| formula | space group | case | functional | calculated bandgap energy [eV] | measured |
|---|---|---|---|---|---|
| ordered NiGe0.25Si0.75 | Cmc2_1 | - | r2SCAN | 0.0 | - |
| Y3TiO6 (yttrium titanium oxide) | P-62m | ε_biax = +1.5% in the (0001) plane | r2SCAN | 0.0 | - |
| hexagonal K3Sb | - | ε_biax = +2% in the (0001) plane | HSE06@PBE | 0.9 | K3Sb (hexagonal, P63/mmc): band gap 1.1 eV (n-type photocathode) |
| LiBaH3 (lithium barium hydride) | Pm-3m | - | HSE06 | 3.2 | - |
| La2WO6 | P212121 | - | r2SCAN | 3.7 | - |
| Mg7HgSe6Te2 | Amm2 | - | r2SCAN+D3(BJ) | 2.0 | - |
| WZ InP | - | - | HSE06 | 1.3 | InP (P63mc): band gap 1.42 eV (nanostructure, 300 K, photoluminescence) |
| SnHfO4 (tin hafnium oxide) | P-42_1m | - | rev-vdW-DF2 | 2.6 | - |
| NaCl-type BaTe | - | +1.2% axial strain in the [001] direction | PBEsol+SOC | 1.2 | - |
| Pb3ZrTi2O9 (lead zirconium titanium oxide) | Cmmm | under an applied pressure of 8 GPa | r2SCAN | 2.4 | - |
| ordered In0.25Ga0.75P0.75As0.25 | Amm2 | - | HSEsol | 1.6 | - |
| GeZrO4 | Cmmm | - | HSE06@PBE | 3.1 | - |
| MoTe2 (molybdenum telluride) | - | isolated sheet, in-plane εxx = εyy = +6% | revPBE | 0.0 | - |
| ordered In0.75Ga0.25Te | - | isolated sheet, in-plane εxx = εyy = +4.5% | PBE | 0.6 | - |
| Mg4Zn3O7 | Cm | - | HSE06@PBE | 4.4 | - |
| Cs4TiSnCl12 (cesium titanium tin chloride) | P4/mmm | under an applied pressure of 2 GPa | HSEsol | 3.6 | - |
| MoReSe4 (molybdenum rhenium selenide) | P-6m2 | under an applied pressure of 6 GPa | PBE+D3(BJ) | 0.0 | - |
| Ti2CGe MAX phase | P63/mmc | +3% uniaxial strain along [0001], other dimensions held | LDA | 0.0 | unstrained Ti2CGe (P63/mmc): band gap 0 eV (a metal, no gap) |
| KAu3O2 (potassium gold oxide) | P-3m1 | cell parameters taken from RbAu3O2 | HSE06@PBE | 2.7 | - |
| TiO2-II | - | +0.5% axial strain in the [001] direction | PBEsol0 | 4.9 | TiO2 (Pbcn): optical gap 3.18 eV (nanostructure, roughly, taken as an indirect gap, at an unstated temperature, by EELS and diffuse reflectance, on a nanocrystalline powder) |
| ordered GeSe0.5Te0.5 | - | isolated sheet | PBE0@PBE | 1.4 | - |
| Hf3CN2 | P2/m | +3% (100) biaxial strain, out-of-plane dimension fixed | r2SCAN | 0.0 | - |
| ordered Sn0.5Si0.5SSe | - | isolated sheet, in-plane εxx = εyy = +2.4% | SCAN | 0.5 | - |
| K4ZnP2 (potassium zinc phosphide) | C222_1 | ε_biax = +4.5% in the (001) plane | r2SCAN | 1.4 | - |